Computed values

trigonal Y₂O₂S was studied in DFT (PBEsol), where its elastic stiffness constant C33 equals 208.7 GPa, its elastic stiffness constant C44 equals 82.53 GPa, its ν (Hill average) equals 0.269, its longitudinal sound velocity vl (polycrystalline) equals 6.633 km s⁻¹, its polycrystalline shear wave velocity equals 3.730 km s⁻¹ and its θD^el equals 490.2 K.
Within HSE06 hybrid DFT, trigonal ordered Ge₀.₂₅Si₀.₇₅ (space group P3m1, #156) (-0.8% biaxial strain in the (0001) plane) is found to have a theoretical E_gap of 1.10 eV.
Ti₂InC MAX phase (-1% biaxial strain in the (0001) plane) was studied in DFT (PBEsol), where its near-Fermi-level density of states (DOS, window half-width ≈ 0.2 eV) equals 0.303 states/eV per atom, its strain energy equals 3.299 meV atom⁻¹ and its avg. in-plane stress (+ = tension) equals -3.646 GPa.
Within PET-MAD-S 1.6+D3(BJ) (machine-learned potential), half-Heusler LiZnAs (space group F-43m) (at 8 GPa) is found to have a directionally averaged lattice thermal conductivity κL at 300 K of 16.00 W m⁻¹ K⁻¹ and an average lattice thermal conductivity of the isotopically pure crystal at 300 K of 16.47 W m⁻¹ K⁻¹.
rhombohedral ordered In₀.₅Ga₀.₅N (space group R-3m, #166) was studied in GLLB-SC, where its theoretical direct band gap equals 1.752 eV. In experiments on In0.5Ga0.5N (alloy, wurtzite, P63mc), the band gap is 1.75 eV (film, 295 K, optical absorption).
Within mBJ, rhombohedral ZrSiC₂ (space group R3m, #160) (+2.25% uniaxial strain along [0001], other dimensions held) is found to have a direction-averaged hole mass mh (harmonic mean) of 0.738 mₑ.
Ga2AlP2N (space group Cm) was studied in PET-OMat-S+D3(BJ) (machine-learned potential), where its Hill-averaged shear modulus GH equals 59.92 GPa, its polycrystalline Young's modulus (Hill) equals 149.8 GPa, its ν (Hill average) equals 0.250, its calculated Vickers hardness (empirical relation) equals 9.048 GPa, its longitudinal sound velocity vl (polycrystalline) equals 6.706 km s⁻¹ and its polycrystalline shear wave velocity equals 3.870 km s⁻¹.
Within DFT (PBEsol), cubic Cu₃SbTe₄ (space group P-43m, #215) (remark: without LO-TO splitting) is found to have a highest-frequency Γ mode without LO–TO splitting of 168 cm-1.